Calculations on Sn₄Ge₉Si₃ (No. 156) with PW91 yield an average volume per atom of 26.3 Å3/atom.

Calculations on Cu5NiSn2 (Amm2) (-3% biaxial strain in the (010) plane) with DFT-LDA yield an average volume per atom of 12.9 Å3/atom.

Calculations on BaAl₂HfO₆ (barium aluminum hafnium oxide) (No. 123) (at a pressure of 10 GPa) with revTPSS yield an average volume per atom of 10.0 Å3/atom.

Calculations on PdNiGe2 (P21/c) (+3% biaxial strain in the (001) plane) with SevenNet-0 (machine-learned potential) yield an average volume per atom of 15.3 Å3/atom.

With DFT (PBEsol), we obtain for the Nb-W compound NbW (No. 221) an average volume per atom of 16.4 Å3/atom.

Calculations on Sc₃InAlN₅ (scandium indium aluminum nitride) (No. 160) with DFT-LDA yield an average volume per atom of 10.6 Å3/atom.

Calculations on the Na-Ga compound Na₉Ga₄ (No. 63) (+1% isotropic strain within the (001) plane) with DFT (PBEsol) yield an average volume per atom of 26.3 Å3/atom.

Calculations on CdSn₅S₆ (cadmium tin sulfide) (No. 6) with rVV10 yield an average volume per atom of 25.1 Å3/atom.

Calculations on Cd₂SeTe (No. 216) with DFT (r2SCAN) yield an average volume per atom of 32.0 Å3/atom.

When unstrained TiO2 (P42/mnm) is measured, the volume is 10.38 Å³/atom (diffraction). Calculations on α-PbO2-type TiO₂ (+3% isotropic strain within the (010) plane) with GFN1-xTB (tight binding) yield an average volume per atom of 9.5 Å3/atom.

With DFT (PBEsol), we obtain for MnVO2S2 (Pm) (at 12 GPa) an average volume per atom of 11.6 Å3/atom.

With DFT (PBEsol), we obtain for InGa2Al3N6 (P3m1) (-3% uniaxial strain along [0001]) an average volume per atom of 11.4 Å3/atom.